At the PET-OMAD-S (machine-learned potential) level, CdCa₃O₄ in Cmmm (remark: without LO-TO splitting) shows a top zone-centre optical mode of 457 cm⁻¹.

In experiments on WO2 (P21/c), the volume is 11.09 Å³/atom (diffraction). According to rVV10, WO₂ in P6₃/mmc has a cell volume per atom of 11.7 Å³ per atom.

According to DFT (PBE), Ag₃Al in Pm-3m has a lowest zone-center optical phonon frequency (negative if imaginary) of 86.51 cm⁻¹.

In the lab, PbF2 (phase not stated) shows a band gap of 5.8 eV (300 K). At the HSE06@PBE level, PbF2 in P42/mnm shows a theoretical E_gap of 4.79 eV.

According to PET-OMat-S (machine-learned potential), Mg₃Cd₂S₄Te in R3m has a bulk modulus K of 48 GPa.

In experiments on MgGeN2 (Pna21), the band gap is 4.28 eV (film, optical transmittance). At the GW (G0W0 from PBE) level, MgGeN₂ in P3m1 shows a theoretical direct gap Eg,dir of 1.257 eV.

At the PBE+D3(BJ) level, Al4SeS3 in P3m1 shows a C13 of 9.79 GPa, a C33 of 38.74 GPa, a C44 of 8.97 GPa and a Poisson's ratio (Voigt–Reuss–Hill average) of 0.250.

At the DFT (PBE) level, HfSi₃O₈ in C2/m (shear strain of +0.75% between the [010] and [100] directions) shows a theoretical direct gap Eg,dir of 3.513 eV.